{"formula": "NiSi2", "sg": "Fm-3m", "case": "+5.4% shear strain between [001] and [110]", "xc": "PET-OMat-S (machine-learned potential)", "lowest ω_opt(Γ) (< 0 if imaginary) [1/cm]": 273.9}
{"formula": "ordered Hf0.5Zr0.5GeO4", "sg": "I-4, #82", "xc": "SevenNet-0 (machine-learned potential)", "lowest ω_opt(Γ) (< 0 if imaginary) [1/cm]": 128.5}
{"formula": "LaAlO3", "sg": "I4/mcm, #140", "observed": "LaAlO3 (perovskite, R-3c): electronic permittivity = 4.51 (single crystal, FTIR reflectivity with factorized TO-LO fit)", "xc": "GGA-PBE", "lowest ω_opt(Γ) (< 0 if imaginary) [1/cm]": -47.66, "one-third of the trace of the high-frequency dielectric tensor": 4.714}
{"formula": "BiSBr", "case": "2D sheet", "xc": "r²SCAN", "lowest ω_opt(Γ) (< 0 if imaginary) [1/cm]": -37.70}
{"formula": "Cs3Sb", "sg": "Fm-3m, #225", "case": "at p = 2 GPa", "xc": "DFT-LDA", "lowest ω_opt(Γ) (< 0 if imaginary) [1/cm]": 62.73}
{"formula": "Sn4C3Ge", "sg": "Amm2, #38", "xc": "PET-OMAD-S (machine-learned potential)", "lowest ω_opt(Γ) (< 0 if imaginary) [1/cm]": 63.86}
{"formula": "wurtzite ZnO", "sg": "P63mc", "case": "+2% uniaxial strain along [11-20]", "xc": "PET-MAD-S 1.6 (machine-learned potential)", "lowest ω_opt(Γ) (< 0 if imaginary) [1/cm]": 91.61}
{"formula": "SnHgSe2", "sg": "R-3m, #166", "xc": "MACE-MPA-0 (machine-learned potential)", "lowest ω_opt(Γ) (< 0 if imaginary) [1/cm]": 48.65}
{"formula": "ordered IrNiGe0.5Si0.5", "sg": "P-6m2, #187", "xc": "MACE-MPA-0 (machine-learned potential)", "lowest ω_opt(Γ) (< 0 if imaginary) [1/cm]": -97.65}
{"formula": "WC-type VN", "sg": "P-6m2, #187", "case": "ε_[1-100] = +2%, uniaxial", "xc": "GGA-PBEsol", "lowest ω_opt(Γ) (< 0 if imaginary) [1/cm]": 567.6}
{"formula": "cuprite (Cu2O)", "case": "(001) in-plane biaxial strain of +4.5%, no out-of-plane cell relaxation", "xc": "GGA-PBE", "lowest ω_opt(Γ) (< 0 if imaginary) [1/cm]": 66.83}
{"formula": "CdPt2", "sg": "Fd-3m, #227", "xc": "PET-OMAD-S (machine-learned potential)", "lowest ω_opt(Γ) (< 0 if imaginary) [1/cm]": -56.53}